First-principles data

compound & space group & system & theory & remark & result & observed \\
\hline
orthorhombic CaZrO3 & - & biaxially strained by +1.6% in the (010) plane & hybrid DFT (HSE06) & - & lattice constant a 5.855 Å; lattice constant b 7.941 Å; lattice constant c 5.671 Å; density 4.517 g/cm³; mean distance to the nearest neighbour 2.152 Å; shortest distance from Zr to its first shell of neighbours 2.087 Å & CaZrO3 (Pnma): a = 5.759, b = 8.007, c = 5.583 Å (diffraction, on the paper's own axes); unstrained CaZrO3 (perovskite type, Pnma): density 4.621 g/cm³ (X-ray cell volume) \\
BaHfAsPO8 & Cm & +2.4% equibiaxial strain in (100), other strain components zero & PET-OMat-S (machine-learned potential) & - & energy relative to the unstrained cell 9.272 meV/atom; mean in-plane stress, positive in tension 3.657 GPa & - \\
CsLuCdS3 & Cmcm & - & optB88-vdW & - & hole mass (harmonic mean over directions) 0.627 m_e & - \\
Pb2SnC2 & Imm2 & - & MS-PBEl & - & density of states within about 0.2 eV of the Fermi level 0.368 states/eV per atom & - \\
ZrSeTe & C2/m & +0.8% uniaxial strain along [010] & r2SCAN+D3(BJ) & doubtful: the gap is so narrow that the bands may be crossed or inverted & computed smallest direct gap 0.319 eV & - \\
NbCu7 & Fm-3m & -1.6% biaxial strain in the (001) plane & DFT (PBEsol) & - & spin polarisation near the Fermi level 21.64 % & - \\
SrCaTe4 & P4/nbm & +1.6% strain along [110], no Poisson relaxation & PET-OMat-S (machine-learned potential) & - & energy relative to the unstrained cell 2.274 meV/atom; uniaxial stress, positive in tension 1.325 GPa & - \\
PtNi2Ge4 & R-3m & biaxially strained by +1.2% in the (0001) plane & hybrid DFT (HSE06) & - & volume 15.4 Å³/atom & - \\
CaCu2O3 & Pmmn & ε_[100] = -1.5%, uniaxial & SG4 & - & volume 12.1 Å³/atom & - \\
Ag4Pb & R-3m & - & DFT (PBEsol) & - & formation energy 0.14 eV/atom & - \\
ZnIrBr6 & R-3 & - & SevenNet-l3i5 (machine-learned potential) & - & formation energy -0.45 eV/atom & - \\
CrGaBr2F & P4/mmm & spin-polarized, FM & hybrid DFT (HSE06) & - & magnetic moment 0.80 μB/atom & - \\
corundum-type V2O3 & R-3c & biaxially strained by -0.5% in the (11-20) plane & MS-B86bl & - & density of states within about 0.2 eV of the Fermi level 0.359 states/eV per atom; spin polarisation near the Fermi level 100 %; largest spin moment on one atom 1.915 μB & unstrained V2O3 (R-3c): ordered moment 1.2 μB (for V) \\
TiNi2Al & Fm-3m & - & RPA@PBEsol & doubtful: it includes the strain energy of another functional's geometry & formation energy -0.60 eV/atom & - \\
CoAu2CuGe2 & C2/m & at the lattice parameters of CoAu2CuSn2 & DFT (PBEsol) & - & magnetic moment 0.00 μB/atom & - \\
Ta2CrAg & P4/mmm & - & DFT (PBEsol) & - & formation energy 0.20 eV/atom & - \\